DFT results

crystal  space group  system  theory  remark  result  expt.
SnZnSb2  Fdd2  -  rev-vdW-DF2  -  volume 33.1 Å³ per atom  -
Ni2Fe5  C2/m  -  MACE-MPA-0 (machine-learned potential)  -  lowest optical phonon at the zone centre (negative if imaginary) 100.8 cm⁻¹  -
MoTiS2Te2  P3m1  neutral Mo on the Te site (Mo_Te) (next to 3 Mo), 24-atom cell, from the pure elements  rev-vdW-DF2  -  formation energy 4.10 eV  -
AgAl  R-3m  (10-10) surface, 5.1 Å film  EAM (force field)  -  surface energy 1.09 J/m²  -
Cd2PI(11-20)  P3m1  4.3 Å film  DFT (PBE)  -  ionization potential 5.54 eV  -
Ge6TeSe5  Cm  neutral missing Ge atom (V_Ge) (site 3 of 4), 36-atom cell  DFT (PBEsol)  -  calculated widest gap near the Fermi level 0.306 eV; calculated gap between filled and empty levels 0.000 eV  -
HfSSe  P3m1  sheet, 1 layer  DFT (PBE)  doubtful  electron affinity 5.06 eV  -
hexagonal close-packed Zr(0001)  -  15.5 Å film  revPBE  -  work function 4.06 eV  Zr (P63/mmc): work function = 4 eV (polycrystal, preferred literature value)
SnCdNa2Te4(100)  I-42m  8.2 Å film  DFT (PBEsol)  -  ionization potential 5.57 eV  -
IrPtAl3  P3m1  (11-20) surface, 6.3 Å film  DFT (PBE)  -  mean distance to the nearest neighbour 2.504 Å; distance between the film's outermost nuclei 4.228 Å; shortest distance between two atoms 2.458 Å  -
1T-HfSe2  P-3m1  -  GLLB-SC  -  hole mass (harmonic mean over directions) 0.317 m_e  -
GaMo2C MAX phase  -  B substitutional on C (B_C), under -0.75% of biaxial strain in the (0001) plane (on the ordered crystal's own axes), 25% B  DFT (PBE)  -  density of states within about 0.4 eV of the Fermi level 0.565 states/eV per atom  -
Sn3SiC4  Amm2  B substitutional on Si (B_Si), 25% B  DFT (PBE)  -  lattice constant a 3.448 Å; lattice constant b 6.901 Å; lattice constant c 9.808 Å; mean distance from the doped site to its 4 nearest neighbours 1.842 Å; change in volume per atom -1.615 %  -
Fe  Fm-3m  -  DFT (PBEsol)  doubtful  volume 9.9 Å³ per atom  volume = 11.58 Å³/atom (diffraction)
HgCd2STe2  Imm2  -  DFT (r2SCAN)  -  volume 31.9 Å³ per atom  -
BaMgC2O6  R-3m  (11-20) surface, 7.5 Å film  DFT (r2SCAN)  -  surface energy 0.93 J/m²  -
Zn3BeS4  R3m  neutral missing Zn atom (V_Zn) (site 2 of 3), 32-atom cell, from the pure elements  DFT (PBE)  doubtful: it includes the strain energy of another functional's geometry  formation energy 3.75 eV  -
Al3AuLa(100)  I4mm  8.8 Å film  DFT (r2SCAN)  -  density of states within about 0.2 eV of the Fermi level 0.576 states/eV per atom  -
Al6CuPt2  P-3m1  -  DFT-LDA  doubtful: it includes the strain energy of another functional's geometry  formation energy -0.67 eV per atom  -
RuCo2  P-3m1  (0001) surface, 6.2 Å film  DFT (PBE)  -  mean distance to the nearest neighbour 2.542 Å; distance between the film's outermost nuclei 4.111 Å; shortest distance between two atoms 2.542 Å  -
BiSnSbTe4  R3m  2D sheet, 2 layers  DFT-LDA  -  ionization potential 5.05 eV  -
NiO  R-3m  neutral missing O atom (V_O), 28-atom cell, O-rich  DFT (PBE)  doubtful  formation energy 2.45 eV  -
ZrTe2  P-3m1  neutral missing Zr atom (V_Zr), 27-atom cell, Zr-rich  PBE+D3(BJ)  -  formation energy 4.37 eV  -
In3As2Sb  I-4m2  -  DFT (PBEsol)  -  volume 30.1 Å³ per atom  -